Computed values

We ran DFT-PBEsol on a slab cut parallel to the (112̄0) plane of Ga₂AlAs₃ (around 8 Å thick, {110} surface in the parent cubic setting, substitutional Sb on the outermost As sites) and found that its electron affinity (EA) is 4.10 eV.
We ran DFT-r2SCAN on a 2D sheet of Ge₂SSe in No. 26 (3L) (remark: doubtful) and found that its electron affinity (EA) is 3.39 eV.
We ran WC on a 2D sheet of In₂TeS (remark: doubtful) and found that its electron affinity (EA) is 4.13 eV.
When Ba₂TiMnSb₄(100) surface in No. 119 (4.4 Å thick film) is calculated with DFT-PBE (remark: doubtful), the electron affinity (EA) is 4.05 eV.
We ran DFT-PBE on wurtzite gallium nitride(101̄0) surface in No. 186 (8.4 Å thick film) and found that its electron affinity (EA) is 4.14 eV. In experiments on the (10-10) surface of GaN (P63mc), the electron affinity is 4.06 eV ((10-10) face, scanning tunnelling spectroscopy in vacuum).
When Ga₄Al₂Sb₃As₃(010) surface in No. 8 (12.5 Å thick film) is calculated with DFT-PBEsol, the electron affinity (EA) is 4.18 eV.
We ran DFT-PBE on α-tin(111) surface in No. 227 (H-passivated thin film, t = 15.1 Å) and found that its electron affinity (EA) is 4.44 eV.
We ran SCAN on the (001) face of titanium dioxide (TiO₂) in No. 62 (13.5 Å thick film) and found that its electron affinity (EA) is 3.88 eV. In experiments on TiO2 (phase not stated), the electron affinity is 4.1 eV (from conduction band minimum versus vacuum).
We ran HSE06@PBE on a neutral S vacancy (site 1 of 3) in a sheet of Ga8Se5S3 (32-atom cell) and found that its electron affinity (EA) is 4.74 eV.
When antifluorite lithium telluride(111) surface (3.7 Å thick film) is calculated with PBE+D3(BJ)+SOC, the electron affinity (EA) is 1.59 eV.
We ran DFT (LDA) on a sheet of WO2F2 in Cmcm (2 layers) and found that its electron affinity (EA) is 6.53 eV.
When a sheet of HfSn2S6 is calculated with HSE06@PBE, the electron affinity (EA) is 5.43 eV.